Calculated properties

Formula	Space group	System	Method	Remark	Result	experimental value
orthorhombic Ba₂Pd₃P₃	Immm	-	vdW-DF-C09	-	electronic DOS in a window of about ±0.4 eV centered on the Fermi energy 0.372 states/eV per atom	-
rhombohedral Sb₈S₉	R3̄m	uniaxially strained by -2.4% along [11̄00]	SevenNet-l3i5+D3(BJ) (machine-learned potential)	-	atomic volume 24 Å³/atom	-
AgCrP2S6	P2/c	+2.4% uniaxial strain along [001]	HSE06	not the ground state	net spin moment 0.3 μB/atom	-
tetragonal Co₈Pt	I4/mmm	uniaxially strained by +1% along [110]	PBEsol+DMFT	-	largest screened d-shell local moment in the paramagnetic phase 0.761 μB; instantaneous d-shell moment (maximum over sites) 1.622 μB; mass enhancement m*/m 2.182	-
monoclinic Sn₃SiS₄Se₄	P2/m	biaxially strained by +1.5% in the (100) plane	HLE17	-	orientationally averaged effective hole mass (harmonic average) 1.658 m_e	-
rhombohedral Na₂AgTlF₆	R3	biaxially strained by -2% in the (112̄0) plane	B3LYP	-	calculated band gap 3.1 eV	-
monoclinic Na₃TaF₈	C2/c	2 GPa	r2SCAN	-	a-axis lattice constant 11.32 Å; unit-cell edge length b 5.250 Å; unit-cell edge length c 10.88 Å; D_calc 4.772 g/cm3; average nearest-neighbor distance ⟨d_NN⟩ 2.059 Å; shortest bond length from Ta to its first coordination sphere 1.985 Å	Na3TaF8 (C2/c): a = 11.52, b = 5.38, c = 11.21 Å (X-ray diffraction, on the paper's own axes)
tetragonal Fe₆IrPdAl₈	I4/mmm	-	vdW-DF-C09	-	net spin moment 0.2 μB/atom	-
orthorhombic TaNb₂N₃	Immm	3 GPa	WC	-	electronic DOS in a window of about ±0.2 eV centered on the Fermi energy 0.458 states/eV per atom	-
cubic Sn₃P₄	P4̄3m	-	PBEsol	-	heat of formation 0.1 eV atom⁻¹	-
rhombohedral SrReF₆	R3̄m	lattice parameters set to BaReF₆ values	PBEsol	-	largest on-site spin moment 1.708 μB	-
orthorhombic TaNb₂Si₆	C222	-	vdW-DF-cx	-	electronic DOS in a window of about ±0.4 eV centered on the Fermi energy 0.313 states/eV per atom	-
mu-Ta₇Ni₆	-	-	EAM (force field)	-	K_0 149 GPa	-
tetragonal CaMgSb	I4/mmm	-	optB88-vdW	-	electronic DOS in a window of about ±0.2 eV centered on the Fermi energy 0.226 states/eV per atom	-
monoclinic PbSnZnSe₃	P2₁/m	-	r2SCAN	-	conduction-band effective mass 0.27 m_e	-
hexagonal CsTiI₃	P6₃/mmc	biaxially strained by +2% in the (101̄0) plane	r2SCAN	-	net spin moment 0.4 μB/atom	-